PBEsol run on Pt4SnSi3S4 (P1) finished: volume = 17 Å^3/atom
HSE06 run on TiZn2Ge (P4/mmm) finished: theoretical bandgap = 0.0 eV
MS-PBEl run on cubic Ir3Hf (Pm-3m) finished: volume = 15 Å^3/atom [measured: volume 15.13 Å³/atom (diffraction)]
HSE06 run on trigonal CdInCsBr6 (P312) (remark: without LO-TO splitting) finished: ω_max(Γ) = 184 1/cm
PBEsol run on rhombohedral ZnGdAsO (R-3m) finished: E_form = -1.8 eV/atom
r2SCAN run on trigonal NbTiZrN3 (P3m1) (remark: without LO-TO splitting) finished: ω_max(Γ) = 557 1/cm
r²SCAN-L run on TiPtPdZn (I-4m2), on the lattice of ScPtPdZn finished: theoretical bandgap = 0.0 eV
HSE06 run on tetragonal CdCa4Ba (P4/mmm) finished: volume = 42 Å^3/atom
LDA+U run on BaCu3O4 (Cmmm) finished: density of states within about 0.4 eV of the Fermi energy = 0.344 states/eV per atom, max. atomic spin moment m_s = 0.007 μB
PBEsol run on YNaSTe (Cmmm) (remark: doubtful) finished: mean electronic dielectric constant ε_∞ = 7.718, isotropically averaged refractive index n(λ → ∞) = 2.778
PBEsol run on BaSrCa2O4 (P4/mmm) (remark: doubtful) finished: m_h* (harmonic average over directions) = 0.781 m_0
HISS run on Cr3Si-type SnMo3, +0.8% biaxial strain in the (110) plane finished: volume = 16 Å^3/atom
WC run on BaSr3S4 (P4/mmm) finished: theoretical smallest direct gap = 2.318 eV
LDA run on rhombohedral ordered InAs0.8Sb0.2 (R3m) finished: E_form = -0.2 eV/atom
LDA run on monoclinic InKS (P2_1/m) (remark: doubtful: it relaxed to a cell whose proportions differ from the given one's by over 8%) finished: G_VRH = 15.31 GPa, E_VRH = 37.55 GPa, Poisson's ratio ν_H in the Hill approximation = 0.227, longitudinal sound velocity v_l (polycrystalline) = 3.367 km/s, speed of sound (shear waves, polycrystal) = 2.002 km/s
LDA run on trigonal InLiO2 (P3m1) (remark: doubtful: it includes the strain energy of another functional's geometry) finished: E_form = -2.0 eV/atom